DFT results

crystal	space group	system	theory	remark	volume per atom [Å³ per atom]	experiment
D022 vanadium trialuminide	-	biaxially strained by -1% in the (110) plane	DFT-PBEsol	-	14.2	-
Se6SnTaTi	P3m1, No. 156	-	BEEF-vdW	-	25.8	-
CuNiYZn	R3m, No. 160	uniaxially strained by -2% along [11-20]	SOGGA11	-	18.4	-
GaAl2As3	P3m1	-	GFN1-xTB (tight binding)	-	22.4	-
SSeV	R-3m, No. 166	-	r2SCAN+D3(BJ)	doubtful: a missing or small moment may come from starting with too little spin, or none	18.6	-
BaCrS2	P4/nmm, No. 129	biaxially strained by +1.5% in the (001) plane	TM	-	24.1	-
BaPbS6Ta2	P4/mmm, No. 123	-	DFT (r2SCAN)	-	22.6	-
LuNbSe4	C2/c, No. 15	biaxially strained by +0.5% in the (001) plane	PET-OMat-S (machine-learned potential)	-	24.5	-
Ge5SiTi2Zr	C2, No. 5	-	hybrid DFT (HSE06)	-	16.2	-
Ag2GeS4Sr	Pmn21, No. 31	-	PET-OMat-S+D3(BJ) (machine-learned potential)	doubtful: it relaxed to a cell whose proportions differ from the given one's by over 8%	23.2	-
Hf5N4	I4/m, No. 87	-	DFT (r2SCAN)	-	12.7	-
ZnO2	Pa-3	-	DFT (r2SCAN)	-	9.7	-
Co2LiSbSe4	I-42m, No. 121	-	DFT-PBEsol	-	21.8	-
N4Rb2TiW	I-4, No. 82	-	hybrid DFT (HSE06)	-	18.6	-
C6H2B2Cl2Se4	P-1, No. 2	biaxially strained by -2% in the (001) plane	rVV10	-	18.4	-
ZrPtS4	P2/m	-	rVV10	-	21.1	-
FeIrTa2V4	Pm, No. 6	uniaxially strained by +1% along [010]	PET-OMat-S (machine-learned potential)	-	14.5	-
CH3SiNO	Pnma, No. 62	biaxially strained by +2% in the (001) plane	CHGNet 0.3.0+D3(BJ) (machine-learned potential)	doubtful: it relaxed to a cell whose proportions differ from the given one's by over 8%	13.6	-
Ni2Al3	I4/mmm	-	DFT (r2SCAN)	-	12.5	-
magnesium boronitride	P4/mmm, No. 123	-	hybrid DFT (HSE06)	-	10.6	Mg3BN3 (P63/mmc): volume 12.46 Å³/atom (diffraction)
Co8NiAg	P3m1	-	SevenNet-0 (machine-learned potential)	-	11.8	-
CaLiBi	P63/mmc	-	SevenNet-0 (machine-learned potential)	-	26.5	-
S2Se4Sn2Ti	P3m1, No. 156	pressure: 3 GPa	DFT (LDA)	-	20.7	-
HfSi8Zr3	Cm, No. 8	Imm2 ordering	DFT (r2SCAN)	-	16.6	-
Be3Cd5S7Te	Cm, No. 8	-	DFT (r2SCAN)	-	21.7	-
Co4FeHf	F-43m, No. 216	-	DFT-PBEsol	-	12.1	-
CdF6Ni	R-3, No. 148	uniaxially strained by +1% along [0001]	DFT (r2SCAN)	-	12.2	-
T′-phase lanthanum copper oxide	-	-	PET-MAD-S 1.6 (machine-learned potential)	-	14.2	La2CuO4 (Cmce): volume 13.58 Å³/atom (diffraction)
CuAl	Pm-3m	-	DFT-PBEsol	-	12.8	CuAl (C2/m): volume 14.03 Å³/atom (diffraction)
ruthenium monoboride	P-6m2, No. 187	uniaxially strained by +1.6% along [11-20]	DFT-PBEsol	-	10.0	-
cobalt digermanide	I4/mmm, No. 139	-	DFT-PBEsol	-	13.8	-
lead monoselenide	Pm-3m, No. 221	pressure: 2 GPa	SevenNet-l3i5 (machine-learned potential)	-	26.0	PbSe (Fm-3m) at ambient pressure: volume 28.71 Å³/atom (diffraction)